Simulation summary

In₃Al₂P₅ (space group R3m, no. 160) was studied in hybrid DFT (HSE06), where its volume equals 23.5 Å³/atom.

Within DFT (r2SCAN), BaCO₃ (space group Imm2, no. 44) is found to have a volume of 16.1 Å³/atom. As measured, BaCO3 (Pnma) has a volume of 15.23 Å³/atom (diffraction).

Within DFT (PBEsol), tetragonal rutile SnO₂ (+2.4% uniaxial strain along [001]) is found to have a volume of 12.3 Å³/atom. In the lab, unstrained SnO2 (P42/mnm) shows a volume of 11.91 Å³/atom (diffraction).

Mg₂Zn₂STe₂Se (space group Pm, no. 6) was studied in r2SCAN+SOC, where its volume equals 26.8 Å³/atom.